At the r²SCANh level, SrCa2Bi2 (space group Cmc21, no. 36) shows a computed least direct gap of 0.95 eV, a density of 5.40 g/cm³ and an energy above competing phases of 32 meV/atom.
According to r²SCAN+U, maricite NaFePO4 has a net magnetic moment of 0.0 μB/atom.
At the r²SCAN+rVV10 level, Sm2ZrN2S2 (space group R-3m, no. 166) (remark: 4f moments left out) shows a net magnetic moment of 0.0 μB/atom.
At the r²SCAN+rVV10 level, TlSBr7 (space group R3, no. 146) shows a volume of 38 Å³/atom.
According to GGA-PBE, LaPt2O4 (space group I41/a, no. 88) has a formation energy of -1.6 eV/atom.
According to r²SCAN+rVV10, Rh3TeBr7 (space group P3m1, no. 156) has a formation energy of -0.5 eV/atom.
At the GGA-PBE level, ScIrGe (space group Pnma) shows a formation energy of -0.9 eV/atom.
At the HSE level, gamma-Si3N4 (space group Fd-3m) shows a computed band gap of 4.8 eV. Experiment gives it a band gap of 4.8 eV (cubic spinel, powder, soft X-ray absorption and emission spectroscopy).
At the r²SCAN level, Y2CoCH2 (space group Immm, no. 71) shows a computed band gap of 0.0 eV.
At the HSE level, NbO2Cl (space group Pnma) shows a computed least direct gap of 4.12 eV.
At the r²SCAN+D4 level, (C6O2Br4)(Cl2) (space group P21/c) shows a formation energy of 0.0 eV/atom.
According to optB86b-vdW, SnO (space group P21/c, no. 14) has a density of 5.69 g/cm³ and an energy above competing phases of 28 meV/atom. Measurements on SnO (tetragonal, P4/nmm) find a density of 6.45 g/cm³ (298 K).
At the GGA-PBE level, MgCr2O7 (space group I41) shows a density of 1.09 g/cm³, an energy above competing phases of 49 meV/atom and a cohesive energy of 5.07 eV/atom.
According to r²SCAN, ScAl2BC (space group P63/mmc, no. 194) has a net magnetic moment of 0.0 μB/atom.
At the HSE level, Tl3PaSe4 (space group I-43m, no. 217) shows a computed band gap of 1.2 eV.
According to r²SCAN+rVV10, Na3GdI6 (space group C2, no. 5) has a volume of 38 Å³/atom.
At the r²SCAN level, Ni3Al6Si (space group I4/mmm) shows a density of 4.31 g/cm³, an energy above competing phases of 86 meV/atom, a cohesive energy of 4.42 eV/atom and a states at Fermi level of 0.15 per eV per atom.
At the r²SCAN+rVV10 level, LuOI (space group Pmmn, no. 59) shows a formation energy of -2.9 eV/atom.
According to r²SCAN+U, K2Co3O5 (space group Pmmn, no. 59) (remark: the magnetic order is undecided) has a largest atomic moment of 2.73 μB, a magnetisation of 0.00 T and a lead of parallel spins over the best other order of -194 meV per magnetic atom.
According to r²SCAN, BaAc2S4 (space group I-42d) has a volume of 28 Å³/atom.
At the HSE level, RbAuF6 (space group R-3, no. 148) shows a computed band gap of 4.5 eV.
At the r²SCAN level, Rb3Pd2PtF9 (space group P-3m1) shows a net magnetic moment of 0.0 μB/atom.
At the r²SCAN level, Ge3VO8 (space group Pmmm, no. 47) shows a volume of 9 Å³/atom.
According to rev-vdW-DF2, GaAsTe (space group P21, no. 4) has a density of 5.36 g/cm³ and an energy above competing phases of 78 meV/atom.